Simulation summary

Compound; Symmetry; Method; Remark; CBM effective mass [m_0]; expt.
CsLi2AsBr6; R-3; r2SCAN; doubtful; 0.98; -
CuInSe2; I-42m; MGGAC; -; 0.31; CuInSe2 (chalcopyrite, I-42d): electron mass 0.08 m_e (Shubnikov-de Haas effect)
cubic K3PS4; I-43m, cubic; TASK; -; 0.85; -
rhombohedral SnHg3ZnS5; R3m, rhombohedral; r2SCAN; -; 0.09; -
rhombohedral AcInSe2; R-3m, rhombohedral; PBEsol; -; 0.64; -
monoclinic InAl3AsPSb2; Cm, monoclinic; SCAN+rVV10; -; 0.25; -
monoclinic Cs2PbZn2S4; C2/m, monoclinic; TASK; -; 0.47; -
CuAl3As2Se2; P-4m2; LDA; -; 0.13; -
rhombohedral MgCd4S2Se3; R3m, rhombohedral; TM; -; 0.13; -
tetragonal Cd4ZnTe5; I-4m2, tetragonal; N12; -; 0.06; -
rhombohedral ScAlPAs; R3m, rhombohedral; PBEsol; -; 1.40; -
orthorhombic GaAl4P2As3; Imm2, orthorhombic; r²SCAN+rVV10; doubtful; 0.37; -
Cs2MgPbS4; I-42m; PBEsol+D3; doubtful; 1.17; -
cubic Cs2HgSe; Fm-3m, cubic; WC; -; 0.32; -
trigonal AlAsSiSe; P3m1, trigonal; optB88-vdW; doubtful; 0.45; -
trigonal Sc2In3Ga3N8; P3m1, trigonal; r2SCAN; -; 0.20; -
In5Sb3Te3; Pmm2; r2SCAN; doubtful: the gap is so narrow that the bands may be inverted; 0.06; -
ZnHgS2; Pmn21; PBEsol+D3(BJ); -; 0.16; -
monoclinic GaAl3As3Sb; Cm, monoclinic; PBEsol+D3; -; 0.27; -
trigonal BaMgAg2V2O8; P-3, trigonal; PBEsol; -; 0.86; -
rhombohedral Pb3Cl3I2Br; R3, rhombohedral; rVV10; -; 0.39; -
Cs2SCl4Br2; I4/mmm; HLE16; -; 1.11; -
ZrPtPb; F-43m; MS1; -; 0.84; -
trigonal K3HCl2; P-3m1, trigonal; r²SCAN+rVV10; -; 0.48; -